Simulation summary

According to GGA-PBEsol, CoCu2Ni2 in R3m, #160 (-1% biaxial strain in the (0001) plane) has a cell volume per atom of 10.6 A^3/atom. According to r²SCAN, skutterudite CoSb3 has a cell volume per atom of 23.2 A^3/atom. When it is measured, the volume is 23.05 Å³/atom (diffraction). According to SevenNet-l3i5 (machine-learned potential), O6ReSe in P6/mmm, #191 (at 4.5 GPa) has a cell volume per atom of 13.7 A^3/atom. At the optB88-vdW level, H2KO3PS in Cm, #8 (+0.5% biaxial strain in the (010) plane) shows a cell volume per atom of 14.0 A^3/atom. Measurements on unstrained H2KO3PS (Cm) find a volume of 14.40 Å³/atom (293 K, diffraction). At the MACE-MPA-0 (machine-learned potential) level, Sr2HgCrS4 in P4/mmm shows a cell volume per atom of 29.0 A^3/atom. At the GGA-PBEsol level, Ge13Si in R3m, #160 (+3% biaxial strain in the (10-10) plane) shows a cell volume per atom of 23.6 A^3/atom. According to GGA-PBEsol, Au3Co3Sn2 in R-3m, #166 has a cell volume per atom of 16.4 A^3/atom. According to SevenNet-0 (machine-learned potential), HfTiO4 in P4/nbm (-2.4% biaxial strain in the (001) plane) has a cell volume per atom of 10.2 A^3/atom. At the PET-OMat-S (machine-learned potential) level, AlInNSb in P3m1, #156 (-1% uniaxial strain along [0001]) shows a cell volume per atom of 22.1 A^3/atom. At the PET-OMat-S (machine-learned potential) level, Mn2CoNi5 in Pmmm shows a cell volume per atom of 11.2 A^3/atom. According to GGA-PBE, fcc Ti has a cell volume per atom of 17.3 A^3/atom. Experimentally, Ti (P63/mmc) has a volume of 17.66 Å³/atom (diffraction). At the GGA-PBE level, half-Heusler HfNiSi (-1.5% biaxial strain in the (001) plane) shows a cell volume per atom of 15.8 A^3/atom. According to r²SCAN+D3(BJ), Mo2ReS8W in Pmm2, #25 (+3% uniaxial strain along [100]) has a cell volume per atom of 18.1 A^3/atom. At the PBE+D3(BJ) level, S9SeSn4Ta in P3m1, #156 shows a cell volume per atom of 22.0 A^3/atom. At the rVV10 level, Ag2CdO4Sn in P4mm, #99 shows a cell volume per atom of 15.9 A^3/atom. According to rev-vdW-DF2, Ca3SnI8 in P3m1 (-1% biaxial strain in the (0001) plane) has a cell volume per atom of 39.8 A^3/atom. According to LDA, GaS2Tl in P3m1, #156 has a cell volume per atom of 23.0 A^3/atom. At the r²SCAN+D3(BJ) level, BiCl2CuS in Cmcm, #63 shows a cell volume per atom of 21.3 A^3/atom. When it is measured, the volume is 21.81 Å³/atom (diffraction). According to MACE-MPA-0 (machine-learned potential), MgCd2CoO4 in P3m1 (remark: not the ground state) has a cell volume per atom of 14.5 A^3/atom. According to GFN1-xTB (tight binding), CSi9 in Cm, #8 (-3.6% uniaxial strain along [001]) has a cell volume per atom of 19.0 A^3/atom. According to GGA-PBEsol, YSc2Al2N5 in R-3m (R3m order with 40% unlike pairs) has a cell volume per atom of 10.6 A^3/atom. At the GGA-PBEsol level, AsGa3P2 in Cm, #8 shows a cell volume per atom of 20.9 A^3/atom. According to LDA, WS2 in P63/mmc (-1.2% biaxial strain in the (0001) plane) has a cell volume per atom of 16.7 A^3/atom. Experimentally, unstrained WS2 (P63/mmc) has a volume of 17.68 Å³/atom (diffraction). At the GGA-PBEsol level, Te8VZr in P422, #89 shows a cell volume per atom of 28.5 A^3/atom.